{"compound": "rhombohedral Ag", "space_group": "R-3m", "method": "DFT-PBEsol", "remark": "doubtful", "mean Fermi velocity ⟨v_F⟩ [10⁵ m/s]": 12.93}
{"compound": "Co2FeAl", "space_group": "Fm-3m", "method": "PBE+D2", "mean Fermi velocity ⟨v_F⟩ [10⁵ m/s]": 6.196, "maximum local spin moment [μ_B]": 2.743, "experiment": "CoFe0.5Al0.5 (Pm-3m): ordered moment = 2.68 μB (film, 10 nm, for Fe, 300 K, XMCD sum rules)"}
{"compound": "CoNiGeSi", "space_group": "Pmm2", "system": "-3% biaxial strain in the (100) plane, other dimensions held", "method": "LAK", "mean Fermi velocity ⟨v_F⟩ [10⁵ m/s]": 3.243}
{"compound": "hexagonal ZrN", "space_group": "P63/mmc", "system": "-0.5% biaxial strain in the (11-20) plane", "method": "DFT-PBEsol", "remark": "doubtful", "mean Fermi velocity ⟨v_F⟩ [10⁵ m/s]": 4.764}
{"compound": "orthorhombic NiCu2", "space_group": "Immm", "method": "DFT-PBE", "mean Fermi velocity ⟨v_F⟩ [10⁵ m/s]": 4.775}
{"compound": "cubic CoRuAl", "space_group": "F-43m", "method": "LAK", "remark": "doubtful", "mean Fermi velocity ⟨v_F⟩ [10⁵ m/s]": 4.482}
{"compound": "cubic ordered Si0.5Sn0.5", "space_group": "Fm-3m", "method": "DFT-PBEsol", "remark": "doubtful", "mean Fermi velocity ⟨v_F⟩ [10⁵ m/s]": 12.93}
{"compound": "rhombohedral Gd2SeP", "space_group": "R-3m", "system": "+1.5% biaxial strain in the (0001) plane", "method": "DFT-PBEsol", "mean Fermi velocity ⟨v_F⟩ [10⁵ m/s]": 3.936, "maximum local spin moment [μ_B]": 6.761, "strain energy [meV atom⁻¹]": 4.253, "average in-plane stress (tensile positive) [GPa]": 2.011}
{"compound": "NbN", "space_group": "Fm-3m", "method": "PBEsol+SOC", "mean Fermi velocity ⟨v_F⟩ [10⁵ m/s]": 8.920}
{"compound": "Eu2CdZn", "space_group": "P4/mmm", "system": "at 3 GPa", "method": "DFT-PBEsol", "mean Fermi velocity ⟨v_F⟩ [10⁵ m/s]": 2.066, "maximum local spin moment [μ_B]": 6.548}
{"compound": "trigonal TiS2", "space_group": "P-3m1", "system": "+1.5% biaxial strain in the (0001) plane, other dimensions held", "method": "DFT (LDA)", "mean Fermi velocity ⟨v_F⟩ [10⁵ m/s]": 3.182, "strain energy [meV atom⁻¹]": 4.531, "average in-plane stress (tensile positive) [GPa]": 2.732}
{"compound": "L12 PdFe3", "space_group": "Pm-3m", "method": "DFT (LDA)", "remark": "doubtful", "mean Fermi velocity ⟨v_F⟩ [10⁵ m/s]": 2.738}
{"compound": "orthorhombic TaVCSn", "space_group": "Pmm2", "method": "DFT-PBE", "remark": "doubtful", "mean Fermi velocity ⟨v_F⟩ [10⁵ m/s]": 2.935}
{"compound": "tetragonal AgInSe2", "space_group": "P4/mmm", "system": "on the lattice of AgBiSe2", "method": "DFT-PBE", "remark": "doubtful", "mean Fermi velocity ⟨v_F⟩ [10⁵ m/s]": 6.438}
{"compound": "AlBNAs", "space_group": "P3m1", "system": "on the lattice of AlBNP", "method": "rev-vdW-DF2", "remark": "doubtful", "mean Fermi velocity ⟨v_F⟩ [10⁵ m/s]": 10.12}
{"compound": "SrZn2", "space_group": "P6/mmm", "system": "at 3 GPa", "method": "DFT-PBEsol", "mean Fermi velocity ⟨v_F⟩ [10⁵ m/s]": 5.514}
{"compound": "L11 NiCu", "space_group": "R-3m", "method": "DFT-PBEsol", "mean Fermi velocity ⟨v_F⟩ [10⁵ m/s]": 3.515, "maximum local spin moment [μ_B]": 0.202}
{"compound": "RuAl2Co", "space_group": "Fm-3m", "method": "DFT-PBE", "mean Fermi velocity ⟨v_F⟩ [10⁵ m/s]": 4.710}
{"compound": "AuInSSe", "space_group": "P3m1", "method": "r2SCAN+D3(BJ)", "mean Fermi velocity ⟨v_F⟩ [10⁵ m/s]": 4.318}
{"compound": "hexagonal MnS", "space_group": "P63/mmc", "method": "DFT (LDA)", "mean Fermi velocity ⟨v_F⟩ [10⁵ m/s]": 2.913, "maximum local spin moment [μ_B]": 3.303, "experiment": "MnS (α, Fm-3m): ordered moment = 5 μB (for Mn, 4.2 K)"}
{"compound": "cubic Fe3Au", "space_group": "Pm-3m", "method": "revPBE", "remark": "doubtful", "mean Fermi velocity ⟨v_F⟩ [10⁵ m/s]": 3.056}
{"compound": "hexagonal Co2OS", "space_group": "P-6m2", "system": "at 5 GPa", "method": "BLYP", "mean Fermi velocity ⟨v_F⟩ [10⁵ m/s]": 1.808}
{"compound": "orthorhombic La3Sc", "space_group": "Imm2", "system": "+2.4% uniaxial strain along [010]", "method": "DFT (r2SCAN)", "mean Fermi velocity ⟨v_F⟩ [10⁵ m/s]": 1.858, "strain energy [meV atom⁻¹]": 2.469, "tension-positive uniaxial stress [GPa]": 1.052}
{"compound": "cubic Au", "space_group": "Im-3m", "method": "WC", "mean Fermi velocity ⟨v_F⟩ [10⁵ m/s]": 13.90, "C11 [GPa]": 160.2, "C12 [GPa]": 170.7, "C44 [GPa]": 68.46}
{"compound": "infinite-layer SrCuO2", "space_group": "P4/mmm", "method": "AM05", "mean Fermi velocity ⟨v_F⟩ [10⁵ m/s]": 6.453}
{"compound": "cubic ZrS2", "space_group": "Fm-3m", "method": "WC", "mean Fermi velocity ⟨v_F⟩ [10⁵ m/s]": 3.402}
{"compound": "fcc Cu", "system": "+1% biaxial strain in the (001) plane", "method": "DFT (r2SCAN)", "mean Fermi velocity ⟨v_F⟩ [10⁵ m/s]": 11.55}
{"compound": "cubic AgPt3", "space_group": "Pm-3m", "system": "on the lattice of AgAl3", "method": "DFT (LDA)", "remark": "doubtful", "mean Fermi velocity ⟨v_F⟩ [10⁵ m/s]": 3.778}
{"compound": "cubic LaPb3", "space_group": "Pm-3m", "method": "SCAN", "remark": "doubtful", "mean Fermi velocity ⟨v_F⟩ [10⁵ m/s]": 5.510}
{"compound": "Janus MoSSe", "space_group": "P3m1", "system": "on the lattice of GeSSe", "method": "r2SCAN+rVV10", "mean Fermi velocity ⟨v_F⟩ [10⁵ m/s]": 2.579}
{"compound": "orthorhombic Mo2RhPt", "space_group": "Pmm2", "system": "+1.6% biaxial strain in the (100) plane, other dimensions held", "method": "DFT (r2SCAN)", "remark": "doubtful", "mean Fermi velocity ⟨v_F⟩ [10⁵ m/s]": 4.163}
{"compound": "CsCl-type AgGd", "method": "DFT (r2SCAN)", "mean Fermi velocity ⟨v_F⟩ [10⁵ m/s]": 4.294, "maximum local spin moment [μ_B]": 6.959}